Calculated properties

Calculations on Cd5 Mg1 S3 Te3 (space group P3m1) with MACE-MPA-0 (machine-learned potential) yield a Voigt–Reuss–Hill shear modulus of 13.71 GPa, a Hill Young's modulus E<sub>H</sub> of 36.89 GPa, a C11 of 58.28 GPa, a C12 of 31.95 GPa, a C13 of 27.84 GPa and a C33 of 66.67 GPa.
Calculations on Cs3 F1 O4 S1 (space group I4/mcm) with DFT-r2SCAN yield a Voigt–Reuss–Hill shear modulus of 13.61 GPa, a Hill Young's modulus E<sub>H</sub> of 35.18 GPa, a C11 of 40.37 GPa, a C12 of 19.65 GPa and a C13 of 21.21 GPa.
With DFT-r2SCAN, we obtain for Al3 As2 P1 (space group P-3m1) a Voigt–Reuss–Hill shear modulus of 47.98 GPa, a Hill Young's modulus E<sub>H</sub> of 123.5 GPa, a C11 of 158.5 GPa, a C12 of 62.60 GPa, a C13 of 69.57 GPa and a C33 of 150.3 GPa.
In experiments on CdTe (F-43m), the shear modulus is 14 GPa (polycrystal, 298 K) and the Young's modulus is 38.4 GPa. Calculations on wurtzite cadmium telluride (space group P6<sub>3</sub>mc) with r²SCAN+rVV10 yield a Voigt–Reuss–Hill shear modulus of 13.17 GPa, a Hill Young's modulus E<sub>H</sub> of 35.78 GPa, a C11 of 60.48 GPa, a C12 of 35.47 GPa and a C13 of 28.84 GPa.
Calculations on Al2 S1 Se1 (space group P2/m) with DFT-PBEsol yield a Voigt–Reuss–Hill shear modulus of 13.55 GPa, a Hill Young's modulus E<sub>H</sub> of 35.28 GPa, a ν<sub>H</sub> of 0.302, an aggregate compressional wave velocity V<sub>P</sub> of 4.137 km s⁻¹ and a speed of sound (shear waves, polycrystal) of 2.201 km s⁻¹.
With PET-OMat-S (machine-learned potential), we obtain for Al1 Fe2 Ge1 (space group Fmm2) a Voigt–Reuss–Hill shear modulus of 93.02 GPa, a Hill Young's modulus E<sub>H</sub> of 237.2 GPa, a highest Γ-point phonon frequency of the simulation cell of 365.8 cm-1, a total energy minus that of the P4/mmm configuration in which 67% of pairs are unlike of -5.608 meV atom⁻¹, a ν<sub>H</sub> of 0.275 and an aggregate compressional wave velocity V<sub>P</sub> of 6.344 km s⁻¹.
With DFT-PBEsol, we obtain for Ag2 Cd1 Ge1 S2 Se2 (space group Fmm2) a Voigt–Reuss–Hill shear modulus of 16.11 GPa, a Hill Young's modulus E<sub>H</sub> of 44.41 GPa, a ν<sub>H</sub> of 0.378, an aggregate compressional wave velocity V<sub>P</sub> of 3.900 km s⁻¹, a speed of sound (shear waves, polycrystal) of 1.726 km s⁻¹ and a Debye temperature from elastic wave velocities of 201.3 K.
With PET-OMat-S (machine-learned potential), we obtain for Mg3 Ni4 Sr2 Zn3 (space group P2/m) a Voigt–Reuss–Hill shear modulus of 30.34 GPa, a Hill Young's modulus E<sub>H</sub> of 77.93 GPa, a total-energy difference E − E(ordered Cmmm) of -17.16 meV atom⁻¹, a ν<sub>H</sub> of 0.284, an aggregate compressional wave velocity V<sub>P</sub> of 4.474 km s⁻¹ and a speed of sound (shear waves, polycrystal) of 2.457 km s⁻¹.
Calculations on As1 S3 Sc3 (space group P2<sub>1</sub>/m) with DFT-r2SCAN yield a Voigt–Reuss–Hill shear modulus of 41.90 GPa, a Hill Young's modulus E<sub>H</sub> of 107.2 GPa, a ν<sub>H</sub> of 0.279, an aggregate compressional wave velocity V<sub>P</sub> of 6.224 km s⁻¹, a speed of sound (shear waves, polycrystal) of 3.444 km s⁻¹ and a Debye temperature from elastic wave velocities of 417.1 K.
With PET-OMat-S (machine-learned potential), we obtain for Cd1 Pb2 Sn1 Te4 (space group P-1) a Voigt–Reuss–Hill shear modulus of 17.10 GPa, a Hill Young's modulus E<sub>H</sub> of 44.83 GPa, a highest Γ-point phonon frequency of the simulation cell of 115.5 cm-1, a total-energy difference E − E(ordered Cmmm) of -5.869 meV atom⁻¹, a ν<sub>H</sub> of 0.310 and an aggregate compressional wave velocity V<sub>P</sub> of 2.933 km s⁻¹.
Experiment gives Mo1 Nb1 Ta1 W1 (alloy, Im-3m) a Young's modulus of 220 GPa (296 K, static compression test). Calculations on Mo1 Nb1 Ta1 W1 (space group F-43m) with SevenNet-l3i5 (machine-learned potential) yield a Voigt–Reuss–Hill shear modulus of 44.73 GPa, a Hill Young's modulus E<sub>H</sub> of 126.1 GPa, a C11 of 299.4 GPa, a C12 of 199.1 GPa, a C44 of 41.44 GPa and a ν<sub>H</sub> of 0.410.
With PET-OMat-S (machine-learned potential), we obtain for Ni9In2GaN3 (space group P-3m1) a Voigt–Reuss–Hill shear modulus of 55.75 GPa, a Hill Young's modulus E<sub>H</sub> of 151.5 GPa, a C11 of 249.3 GPa, a C12 of 136.4 GPa, a C13 of 150.0 GPa and a C33 of 234.8 GPa.
Calculations on Hf2 Mn3 Ni1 (space group R-3m) with PET-OMat-S (machine-learned potential) yield a Voigt–Reuss–Hill shear modulus of 66.29 GPa, a Hill Young's modulus E<sub>H</sub> of 178.1 GPa, a C11 of 279.1 GPa, a C12 of 168.1 GPa, a C13 of 134.7 GPa and a C33 of 273.5 GPa.
Calculations on Co2 Fe3 Pd2 (space group Imm2) with MACE-MPA-0 (machine-learned potential) yield a Voigt–Reuss–Hill shear modulus of 56.57 GPa, a Hill Young's modulus E<sub>H</sub> of 151.6 GPa, a ν<sub>H</sub> of 0.340, an aggregate compressional wave velocity V<sub>P</sub> of 5.045 km s⁻¹, a speed of sound (shear waves, polycrystal) of 2.487 km s⁻¹ and a Debye temperature from elastic wave velocities of 354.2 K.
Calculations on Ga1 Mg2 Pt2 (space group Immm) with PET-MAD-S 1.6 (machine-learned potential) yield a Voigt–Reuss–Hill shear modulus of 49.54 GPa, a Hill Young's modulus E<sub>H</sub> of 127.8 GPa, a ν<sub>H</sub> of 0.290, an aggregate compressional wave velocity V<sub>P</sub> of 4.151 km s⁻¹, a speed of sound (shear waves, polycrystal) of 2.257 km s⁻¹ and a Debye temperature from elastic wave velocities of 289.5 K.
With DFT-PBEsol, we obtain for Ba1 Se3 Si1 (space group C2/m) a Voigt–Reuss–Hill shear modulus of 11.21 GPa, a Hill Young's modulus E<sub>H</sub> of 29.83 GPa, a ν<sub>H</sub> of 0.331, an aggregate compressional wave velocity V<sub>P</sub> of 3.030 km s⁻¹ and a speed of sound (shear waves, polycrystal) of 1.524 km s⁻¹.
Calculations on Co5 Ge1 Pb1 (space group P4/mmm) with MACE-MPA-0 (machine-learned potential) yield a Voigt–Reuss–Hill shear modulus of 18.85 GPa, a Hill Young's modulus E<sub>H</sub> of 54.31 GPa, a C11 of 202.2 GPa, a C12 of 100.9 GPa, a C13 of 149.9 GPa and a C33 of 157.3 GPa.
Calculations on Cu1 Mg2 (space group Fm-3m) with EAM (force field) yield a Voigt–Reuss–Hill shear modulus of 2.71 GPa, a Hill Young's modulus E<sub>H</sub> of 7.92 GPa, a C11 of 46.41 GPa, a C12 of 29.91 GPa, a C44 of 0.99 GPa and a ν<sub>H</sub> of 0.463.
Calculations on NaHF<sub>2</sub> (sodium bifluoride) (space group R-3m) with SevenNet-0 (machine-learned potential) yield a Voigt–Reuss–Hill shear modulus of 10.81 GPa, a Hill Young's modulus E<sub>H</sub> of 29.28 GPa, a C11 of 43.54 GPa, a C12 of 18.12 GPa, a C13 of 27.14 GPa and a C33 of 94.42 GPa.
With EAM (force field), we obtain for Co3 Cu1 Ni2 (space group C2/m) a Voigt–Reuss–Hill shear modulus of 70.20 GPa, a Hill Young's modulus E<sub>H</sub> of 185.0 GPa, a ν<sub>H</sub> of 0.318, an aggregate compressional wave velocity V<sub>P</sub> of 5.447 km s⁻¹, a speed of sound (shear waves, polycrystal) of 2.815 km s⁻¹ and a Debye temperature from elastic wave velocities of 419.6 K.
Calculations on LaBr<sub>3</sub> (lanthanum bromide) (space group R-3) with MACE-MPA-0+D3(BJ) (machine-learned potential) yield a Voigt–Reuss–Hill shear modulus of 2.09 GPa, a Hill Young's modulus E<sub>H</sub> of 5.77 GPa, a C11 of 13.80 GPa, a C12 of 12.00 GPa, a C13 of 3.23 GPa and a C33 of 12.40 GPa.
With MACE-MPA-0 (machine-learned potential), we obtain for Ag1 Al6 Cu1 Pt2 (space group P3m1) a Voigt–Reuss–Hill shear modulus of 46.88 GPa, a Hill Young's modulus E<sub>H</sub> of 123.6 GPa, a C11 of 182.1 GPa, a C12 of 87.03 GPa, a C13 of 73.41 GPa and a C33 of 186.8 GPa.
Calculations on Ca4PbSeI2 (space group P2/m) with SevenNet-0 (machine-learned potential) (remark: doubtful: it relaxed to a cell whose proportions differ from the given one's by over 8%) yield a Voigt–Reuss–Hill shear modulus of 9.74 GPa, a Hill Young's modulus E<sub>H</sub> of 26.01 GPa, a ν<sub>H</sub> of 0.335, an aggregate compressional wave velocity V<sub>P</sub> of 2.983 km s⁻¹, a speed of sound (shear waves, polycrystal) of 1.486 km s⁻¹ and a Debye temperature from elastic wave velocities of 154.9 K.
Calculations on Nb1 O4 Sn1 (space group Cmmm) with PET-OMat-S (machine-learned potential) yield a Voigt–Reuss–Hill shear modulus of 95.44 GPa, a Hill Young's modulus E<sub>H</sub> of 241.5 GPa, a ν<sub>H</sub> of 0.265, an aggregate compressional wave velocity V<sub>P</sub> of 7.024 km s⁻¹, a speed of sound (shear waves, polycrystal) of 3.971 km s⁻¹ and a Debye temperature from elastic wave velocities of 565.0 K.
Calculations on Ge6 Hf1 Ni6 (space group P6/mmm) with PET-OMat-S (machine-learned potential) yield a Voigt–Reuss–Hill shear modulus of 57.89 GPa, a Hill Young's modulus E<sub>H</sub> of 153.3 GPa, a C11 of 202.3 GPa, a C12 of 106.8 GPa, a C13 of 96.79 GPa and a C33 of 319.7 GPa.
Calculations on AgLiCdSiS4 (space group I-4) with MACE-MPA-0 (machine-learned potential) yield a Voigt–Reuss–Hill shear modulus of 17.38 GPa, a Hill Young's modulus E<sub>H</sub> of 46.17 GPa, a C11 of 63.26 GPa, a C12 of 42.23 GPa, a C13 of 34.72 GPa and a C33 of 55.44 GPa.
With PET-MAD-S 1.6+D3(BJ) (machine-learned potential), we obtain for Ba2 Pb1 S4 Sr1 (space group P2/m) a Voigt–Reuss–Hill shear modulus of 30.45 GPa, a Hill Young's modulus E<sub>H</sub> of 76.18 GPa, a ν<sub>H</sub> of 0.251, an aggregate compressional wave velocity V<sub>P</sub> of 4.322 km s⁻¹, a speed of sound (shear waves, polycrystal) of 2.492 km s⁻¹ and a Debye temperature from elastic wave velocities of 266.5 K.
With SevenNet-l3i5 (machine-learned potential), we obtain for Nb1 Ni8 V1 (space group Pmmm) a Voigt–Reuss–Hill shear modulus of 56.80 GPa, a Hill Young's modulus E<sub>H</sub> of 155.7 GPa, a ν<sub>H</sub> of 0.370, an aggregate compressional wave velocity V<sub>P</sub> of 5.633 km s⁻¹, a speed of sound (shear waves, polycrystal) of 2.557 km s⁻¹ and a Debye temperature from elastic wave velocities of 377.8 K.
With PET-MAD-S 1.6 (machine-learned potential), we obtain for As1 La1 Pd1 (space group P-6m2) a Voigt–Reuss–Hill shear modulus of 37.81 GPa, a Hill Young's modulus E<sub>H</sub> of 98.58 GPa, a C11 of 152.6 GPa, a C12 of 77.80 GPa, a C13 of 46.96 GPa and a C33 of 118.9 GPa.
Calculations on PtCu15 (space group P-6m2) with EAM (force field) yield a Voigt–Reuss–Hill shear modulus of 47.08 GPa, a Hill Young's modulus E<sub>H</sub> of 125.0 GPa, a C11 of 202.6 GPa, a C12 of 105.1 GPa, a C13 of 58.77 GPa and a C33 of 238.7 GPa.
Calculations on Au2 Pt1 Sc3 (space group P4/mmm) with DFT-HSE06 yield a Voigt–Reuss–Hill shear modulus of 55.28 GPa, a Hill Young's modulus E<sub>H</sub> of 144.2 GPa, a C11 of 199.2 GPa, a C12 of 85.88 GPa, a C13 of 87.27 GPa and a C33 of 187.1 GPa.
With BLYP, we obtain for CsBrF2 (space group P63/mmc) (on the lattice of CsIF2) a Voigt–Reuss–Hill shear modulus of 3.00 GPa, a Hill Young's modulus E<sub>H</sub> of 8.06 GPa, a C11 of 12.58 GPa, a C12 of 5.49 GPa and a C13 of 5.73 GPa.